With hybrid DFT (HSE06), we obtain for beta-Al$_{2}$Ca$_{3}$N$_{4}$ a formation energy of -1.16 eV/atom.
Calculations on ZnCuAgGeTe$_{4}$ (I-4) with DFT (r2SCAN) yield a formation energy of -0.23 eV/atom.
Calculations on ScNbB3 (Cmcm) with DFT (r2SCAN) yield a formation energy of -0.87 eV/atom.
Calculations on GaInMgO$_{4}$ (P4$_{1}$22) with r2SCANh yield a formation energy of -2.27 eV/atom.
With r2SCAN+rVV10, we obtain for WTe3O12 (P-1) a formation energy of -1.35 eV/atom.
Calculations on Ni3Ge2 (R-3m) with DFT (r2SCAN) yield a formation energy of -0.26 eV/atom.
Calculations on MgSb$_{2}$O$_{6}$ (P-31m) with DFT (r2SCAN) yield a formation energy of -1.88 eV/atom. Measurements on MgSb2O6 (bystromite (tetragonal), P42/mnm) find a formation enthalpy of -1743 kJ/mol (powder, 298.15 K, high-temperature oxide melt solution calorimetry).
With DFT (r2SCAN), we obtain for Mo$_{2}$Zr$_{2}$C$_{3}$ (C2/m) a formation energy of -0.62 eV/atom.
Calculations on Ge2Te3 (C2) with r2SCAN+rVV10 yield a formation energy of -0.03 eV/atom.
Calculations on Y2Ti3O9 (Pna21) with r2SCAN+rVV10 yield a formation energy of -3.59 eV/atom.
Calculations on AlKO$_{2}$ (Fd-3m) with DFT (r2SCAN) yield a formation energy of -2.73 eV/atom. Measurements on AlKO2 (Pbca) find a formation enthalpy of -1141 kJ/mol (298 K).
Calculations on NdSiBO$_{5}$ (P3$_{1}$) with r2SCAN+rVV10 yield a formation energy of -3.27 eV/atom.
With DFT (r2SCAN), we obtain for Ni$_{4}$KP$_{2}$ (R-3m) a formation energy of -0.45 eV/atom.
Calculations on Ti8ON3 (C2/m) with DFT (r2SCAN) yield a formation energy of -1.58 eV/atom.
Calculations on Bi$_{5}$InHg$_{2}$ (Cm) with r2SCAN+rVV10 yield a formation energy of 0.10 eV/atom.
With r2SCAN+rVV10, we obtain for Ga$_{2}$MgSiN$_{4}$ (I-42m) a formation energy of -1.04 eV/atom.
With DFT (r2SCAN), we obtain for NiNbGe$_{2}$ (P4/nmm) a formation energy of -0.37 eV/atom.
With HSE06+D3, we obtain for SnSe$_{2}$ (I-42d) a formation energy of -0.37 eV/atom. Measurements on SnSe2 (P-3m1) find a formation enthalpy of -125 kJ/mol (298 K).
Calculations on Ti$_{2}$Ge$_{3}$ (Cmce) with DFT (r2SCAN) yield a formation energy of -0.41 eV/atom.
With DFT (r2SCAN), we obtain for Zn$_{2}$AgBO$_{4}$ (I-42m) a formation energy of -1.63 eV/atom.
Calculations on Al$_{3}$Zr$_{2}$ (Fdd2) with DFT (r2SCAN) yield a formation energy of -0.57 eV/atom. Experimentally, Al3Zr2 (Fdd2) has a formation enthalpy of -298 kJ/mol, or -0.6177 eV/atom (orthorhombic Al3Zr2 type (oF40), 298 K, solution calorimetry in liquid Al).
Calculations on ordered GeSe$_{0.5}$S$_{0.5}$ (P-1) with r2SCAN+rVV10 yield a formation energy of -0.24 eV/atom.
With r2SCAN+rVV10, we obtain for MgCu$_{2}$SiSe$_{3}$S (Pmn2$_{1}$) (nonmagnetic calculation) a formation energy of -0.68 eV/atom.
With HSEsol, we obtain for BeZnTe$_{2}$ (I-42d) a formation energy of -0.53 eV/atom.